First-principles data

According to r2SCAN, the (211) surface of FeIr3 in Pm-3m has a surface energy γ of 2.7 J m⁻².

According to r2SCAN, Hf2Zr2C3O in R-3m, #166 has a formation enthalpy of -1.5 eV per atom.

At the HSE06 level, LuRhO3 perovskite shows a total magnetic moment per atom of 0.0 μB/atom.

At the HSE06 level, NaYS2 in R-3m, #166 shows a HSE06 hole complexity factor of 1.1, a minimum effective mass of holes over all directions at the HSE06 level of 0.96 m_0, a mh* in the heaviest direction (HSE06) of 2.16 m_0, a min[E_VB1(k) − E_VB2(k)] for the top two valence bands near the VBM (HSE06) of 0.05 eV, an assured p-type complexity factor at the HSE06 level of 1.1 and an assured m*_DOS,h (HSE06) of 1.26 m_0.

According to r2SCAN, KAgZrTe3 in Cmcm, #63 has a theoretical density of 5.54 g/cm^3, an E_hull (compound itself excluded from the hull) of 39 meV atom⁻¹ and a cohesive energy (E_coh) of 3.63 eV per atom.

According to HSE06, Ag6CrCl12 in R-3, #148 has a calculated E_gap of 0.0 eV.

According to HSE06, PbCu2CdTe3S in Cm has a calculated E_gap of 0.0 eV.

According to r2SCAN, the (100) surface plane of BaRhP in P2_13, #198 has a surface energy γ of 1.0 J m⁻².

According to r2SCAN+U, K2CeMnO4 in P2/c, #13 (remark: the magnetic order is undecided) has a total magnetic moment per atom of 0.0 μB/atom.

At the r2SCAN level, η-Fe2C shows a modulus of rigidity (G) of 107 GPa and a Young's modulus (Y) of 279 GPa.

At the r2SCAN+rVV10 level, the (010) surface plane of RbCu2TaSe4 in Ama2, #40 shows an ionization potential of 4.4 eV.

According to r2SCAN, LiCdGe in P-6m2 has a theoretical density of 5.51 g/cm^3, an E_hull (compound itself excluded from the hull) of 11 meV atom⁻¹, a cohesive energy (E_coh) of 2.39 eV per atom and a D(EF) of 0.16 per eV per atom.

According to r2SCAN+rVV10, the (114) surface of ScRh4In3 in I4/mmm has a surface energy γ of 1.7 J m⁻².

According to r2SCAN+rVV10, antifluorite Na2S has a modulus of rigidity (G) of 20 GPa and a Young's modulus (Y) of 49 GPa.

At the linear response in r2SCAN level, V6C2N in P-31m, #162 shows a dimensionless e-ph coupling constant of 0.38.

At the r2SCAN level, the (30-1) surface plane of YSc3O6 in P2_1/m, #11 shows an ionization potential of 6.2 eV.

According to HSE06, Hg2SiO4 in Pnma, #62 has a formation enthalpy of -1.4 eV per atom.

When MgSnN2 (alloy, Fm-3m) is measured, the band gap is 2.3 eV. According to r2SCAN, orthorhombic MgSnN2 has a calculated minimum direct band gap of 1.58 eV.

According to Boltzmann equation in r2SCAN+rVV10, with S's mass set to 74.9, HgGa4As4S in I-4, #82 (temperature: 300, grain: 20, mass of: S, mass: 74.9) has a κl,avg (300 K, BTE, r2SCAN, mass of one element modified) of 3.76 W m⁻¹ K⁻¹, a maximum directional κL at 300 K from the r2SCAN phonon Boltzmann transport equation with one element's mass modified of 3.97 W m⁻¹ K⁻¹, a minimum over directions of the lattice thermal conductivity κl at 300 K from r2SCAN Boltzmann transport with mass substitution on one element of 3.66 W m⁻¹ K⁻¹, a r2SCAN-BTE phonon thermal conductivity anisotropy factor (highest/lowest direction) at 300 K after changing the atomic mass of one element of 1.09, a κ_lat (avg., isotopically pure, 300 K, r2SCAN-BTE, mass of one element modified) of 3.78 W m⁻¹ K⁻¹ and a r²SCAN BTE mode-averaged phonon linewidth normalized by frequency at 300 K with mass substitution on one element of 1.46 %.

At the G0W0@r2SCAN level, Li2Pd2Ge in R-3m shows a G0W0 electron lifetime at 2 eV of 6.9 fs, an inelastic mean free path (IMFP) of 2 eV electrons from G₀W₀ of 7.1 nm, an inelastic mean free path (IMFP) of 5 eV electrons from G₀W₀ of 1.4 nm, a G0W0 hole lifetime at 2 eV of 9.0 fs and a hot-hole inelastic mean free path λh at 2 eV from one-shot GW of 2.2 nm.

According to Boltzmann equation in r2SCAN, with Be's mass set to 24.3, CaBe2As2 in P-3m1, #164 (temperature: 300, mass of: Be, mass: 24.3) has a κl,avg (300 K, BTE, r2SCAN, mass of one element modified) of 14.04 W m⁻¹ K⁻¹, a maximum directional κL at 300 K from the r2SCAN phonon Boltzmann transport equation with one element's mass modified of 16.73 W m⁻¹ K⁻¹, a minimum over directions of the lattice thermal conductivity κl at 300 K from r2SCAN Boltzmann transport with mass substitution on one element of 8.66 W m⁻¹ K⁻¹, a r2SCAN-BTE phonon thermal conductivity anisotropy factor (highest/lowest direction) at 300 K after changing the atomic mass of one element of 1.93, a κ_lat (avg., isotopically pure, 300 K, r2SCAN-BTE, mass of one element modified) of 14.17 W m⁻¹ K⁻¹ and a r²SCAN BTE mode-averaged phonon linewidth normalized by frequency at 300 K with mass substitution on one element of 0.72 %.

At the r2SCAN, without spin-orbit coupling, over all directions level, Lu3AlO6 in R-3, #148 shows an electron effective mass m* of 0.41 m_0.

According to r2SCAN, TiHg in P4/mmm has a formation enthalpy of -0.1 eV per atom.

According to r2SCAN, Ti3Sn7O20 in Amm2, #38 has a compression modulus of 198 GPa.